Calculated properties

crystal; space group; experimental value; functional; ε(0)
Cu2HgS4Si; I-42m, No. 121; -; r2SCAN; 13.0
Tl2CuAsO4; P21; -; r2SCAN; 14.9
Cd3ZnTe4; P-43m; -; r²SCAN and r²SCAN+rVV10; 10.5
magnesium pyrovanadate (Mg2V2O7); C2/m, No. 12; Mg2V2O7 (P-1): static permittivity = 10.5 (polycrystal, microwave dielectric measurement); r2SCAN; 40.5
Mg2(SeO3)F2; Pnma; -; r2SCAN; 6.7
CaBi2O4; C2/c; -; r2SCAN; 15.9
NaH2PO4·H2O; Pna21; -; r2SCAN; 5.2
Gd3BiO7; Cmcm; -; r²SCAN and HSE06; 22.6
cobalt orthosilicate (Co2SiO4); Imma, No. 74; -; r²SCAN+U and HSE06; 8.8
Li3N4NbSr2; Pnnm, No. 58; -; r2SCAN; 16.5
Li3VO4·8H2O; P1, No. 1; -; r²SCAN and r²SCAN+rVV10; 5.2
H4Na2Pt; I4/mmm, No. 139; -; r2SCAN; 6.5